RhPtAl2 (P4/mmm)
functional: DFT-PBEsol
remark: without LO-TO splitting
top optical phonon: 391 cm-1

tetragonal CsO₂ (I4/mmm, #139), (001)-plane biaxial strain: -2%
functional: DFT-PBEsol
remark: without LO-TO splitting
top optical phonon: 1190 cm-1
observed: unstrained CsO2 (I4/mmm): highest zone-centre phonon = 1134 cm⁻¹ (powder, 295 K, Raman)

rock salt AgBr, (111)-plane biaxial strain: -0.5%
functional: PET-MAD-S 1.6+D3(BJ) (machine-learned potential)
remark: without LO-TO splitting
top optical phonon: 89 cm-1
observed: unstrained AgBr (Fm-3m): highest zone-centre phonon = 85 cm⁻¹ (25 K, far-infrared reflection)

rock salt CeO, (111)-plane biaxial strain: -1.5%
functional: SevenNet-0 (machine-learned potential)
remark: without LO-TO splitting
top optical phonon: 269 cm-1

LaLuAl₂O₆ (P4/mmm, #123)
functional: MACE-MPA-0+D3(BJ) (machine-learned potential)
remark: without LO-TO splitting
top optical phonon: 830 cm-1

Co₂Ni (I4/mcm, #140)
functional: EAM (force field)
remark: without LO-TO splitting
top optical phonon: 417 cm-1

3R-LaCuO₂
functional: DFT-PBEsol
remark: without LO-TO splitting
top optical phonon: 647 cm-1
observed: highest zone-centre phonon = 652 cm⁻¹ (3-layer polytype, powder, Raman)

orthorhombic KNbO₃, [100] axis strained by +2%, remaining dimensions unchanged
functional: DFT-PBE
remark: without LO-TO splitting
top optical phonon: 595 cm-1
observed: unstrained KNbO3 (orthorhombic perovskite, Amm2): highest zone-centre phonon = 600 cm⁻¹ (ceramic, 300 K, Raman)

MgZn₂S₃ (P3m1, #156)
functional: DFT (LDA)
remark: without LO-TO splitting
top optical phonon: 390 cm-1

IrCo₃Si₄ (R3, #146), uniaxially strained by +2% along [0001]
functional: DFT-PBE
remark: without LO-TO splitting
top optical phonon: 408 cm-1

WMoS₂Se₂ (P-6m2, #187), (0001)-plane biaxial strain: +3%
functional: PET-OMAD-S+D3(BJ) (machine-learned potential)
remark: without LO-TO splitting
top optical phonon: 431 cm-1

HfMoC₂ (P4/mmm, #123), constrained to the TaMoC₂ lattice
functional: DFT-PBEsol
remark: without LO-TO splitting
top optical phonon: 723 cm-1

CdTe, (001)-plane biaxial strain: +2.4%
functional: DFT-PBE
remark: without LO-TO splitting
top optical phonon: 128 cm-1
observed: unstrained CdTe (F-43m): highest zone-centre phonon = 141 cm⁻¹ (Raman scattering)

KAgPdBr4 (Pmmm)
functional: DFT (LDA)
remark: without LO-TO splitting
top optical phonon: 271 cm-1

InHF2 (P4/mmm), -1.5% biaxial strain in the (001) plane
functional: DFT-PBE
remark: without LO-TO splitting
top optical phonon: 1725 cm-1

BaSrZr₂O₆ (Fm-3m, #225)
functional: MACE-MPA-0 (machine-learned potential)
remark: without LO-TO splitting
top optical phonon: 780 cm-1

cubic LaAlO3 (Pm-3m)
functional: MACE-MPA-0+D3(BJ) (machine-learned potential)
remark: without LO-TO splitting
top optical phonon: 648 cm-1

TiTa₂V₅C₄ (P3m1, #156)
functional: SevenNet-l3i5 (machine-learned potential)
remark: without LO-TO splitting
top optical phonon: 620 cm-1

Sc₃Al₂N₅ (C2/m, #12)
functional: PET-OMAD-S (machine-learned potential)
remark: without LO-TO splitting
top optical phonon: 724 cm-1

Cu₂AlGaO₄ (P-3m1, #164)
functional: DFT (LDA)
remark: without LO-TO splitting
top optical phonon: 799 cm-1

WMoO4 (P-6m2), -1% uniaxial strain along [1-100]
functional: DFT (LDA)
remark: without LO-TO splitting
top optical phonon: 751 cm-1

La2Pb (P63/mmc)
functional: PET-OMat-S (machine-learned potential)
remark: without LO-TO splitting
top optical phonon: 112 cm-1

HfGe₄SiN₈ (R3m, #160)
functional: PET-OMAD-S (machine-learned potential)
remark: without LO-TO splitting
top optical phonon: 955 cm-1

In2GaN3 (P-3m1)
functional: PET-OMAD-S (machine-learned potential)
remark: without LO-TO splitting
top optical phonon: 540 cm-1